DFT results

orthorhombic ordered Al0.5In0.5Se (Pmmm, No. 47), 3/3 SL | DFT (r2SCAN) | volume 24.0 Å³/atom
tetragonal Hf2CuPd (P4mm, No. 99), 1/1 SL | hybrid DFT (HSE06) | volume 17.6 Å³/atom
Y3ZrIr2Rh2 (P4mm), 2 + 2 superlattice | DFT (r2SCAN) | volume 19.5 Å³/atom
tetragonal ordered Si0.5Ge0.5S2 (I-4, No. 82), 1/1 SL | WC | volume 22.5 Å³/atom
hexagonal Zr6FeSe2 (P-62m, No. 189) | HSE12 | volume 19.1 Å³/atom
orthorhombic Rb2MnBr2Cl2 (Cmm2, No. 35), 2/2 SL | DFT (r2SCAN) (remark: not the ground state) | volume 32.2 Å³/atom
NiAgIn4 (P4/nbm), 1 + 1 superlattice | DFT (r2SCAN) | volume 20.3 Å³/atom
monoclinic ordered Si0.5Ge0.5O2 (P21, No. 4), 2/2 SL | hybrid DFT (HSE06) | volume 15.4 Å³/atom
Mo2IrCo (I4/mmm) | PET-OMat-S (machine-learned potential) | volume 14.0 Å³/atom
hexagonal Fe3Ir (P63/mmc, No. 194) | DFT (r2SCAN) | volume 11.0 Å³/atom
tetragonal TaPdPtNi (P4/mmm, No. 123), 2/2 SL | DFT (r2SCAN) | volume 14.4 Å³/atom
orthorhombic Zn3Ir3Co2 (Pmmn, No. 59), 2/2 SL | hybrid DFT (HSE06) (remark: doubtful: the cell isn't fully relaxed) | volume 13.7 Å³/atom
cubic LiCo2Si (Fm-3m, No. 225) | DFT (PBEsol) | volume 9.8 Å³/atom
tetragonal TiNbAl2 (P4/mmm, No. 123), 3/3 SL | PET-OMat-S (machine-learned potential) | volume 16.6 Å³/atom
HfZr3Ti3In (P3m1), 2 + 2 superlattice | DFT (PBEsol) | volume 19.9 Å³/atom
GePoTe (P21/m) | rev-vdW-DF2 | volume 30.0 Å³/atom
monoclinic ordered Cs0.5Rb0.5Mg0.5Cd0.5Sb (Pm, No. 6), 2/2 SL | hybrid DFT (HSE06) | volume 35.9 Å³/atom
monoclinic BaSr2TeS2 (Cc, No. 9) | DFT (r2SCAN) | volume 32.9 Å³/atom
monoclinic CaBi2O4 (C2/m, No. 12) | MACE-MPA-0 (machine-learned potential) | volume 18.1 Å³/atom
antiperovskite Sc3InC | DFT (PBEsol) | volume 18.3 Å³/atom
gamma′-TaCo3 | DFT (r2SCAN) | volume 11.7 Å³/atom; vs experiment: volume 12.36 Å³/atom (diffraction)
hexagonal RbGaAsH (P63mc, No. 186) | PET-OMAD-S (machine-learned potential) | volume 22.6 Å³/atom
α-tantalum metal | PET-MAD-S 1.6 (machine-learned potential) | volume 18.1 Å³/atom; vs experiment: volume 18.01 Å³/atom (diffraction)
hexagonal SnCdTe2 (P63mc, No. 186) | rev-vdW-DF2 | volume 36.6 Å³/atom
VPd2 (Immm) | PET-MAD-S 1.6 (machine-learned potential) | volume 14.1 Å³/atom; vs experiment: volume 14.18 Å³/atom (diffraction)
monoclinic Y2PdPb (P21/m, No. 11) | PET-OMAD-S (machine-learned potential) | volume 24.8 Å³/atom
orthorhombic ordered PbSbO2I0.5Cl0.5 (Amm2, No. 38) | DFT (r2SCAN) | volume 20.9 Å³/atom
orthorhombic Ca2Pt2Zn (Immm, No. 71) | DFT (r2SCAN) | volume 20.9 Å³/atom
Nb10CuAg (Cmmm), 2 + 2 superlattice | DFT (PBEsol) | volume 16.9 Å³/atom
PtGeTe (P213) | DFT (r2SCAN) | volume 20.8 Å³/atom
rhombohedral CdTi2Si (R-3m, No. 166) | DFT (r2SCAN) | volume 18.6 Å³/atom
TaAlSi (Pmn21), 2 + 2 superlattice | DFT (r2SCAN) | volume 15.3 Å³/atom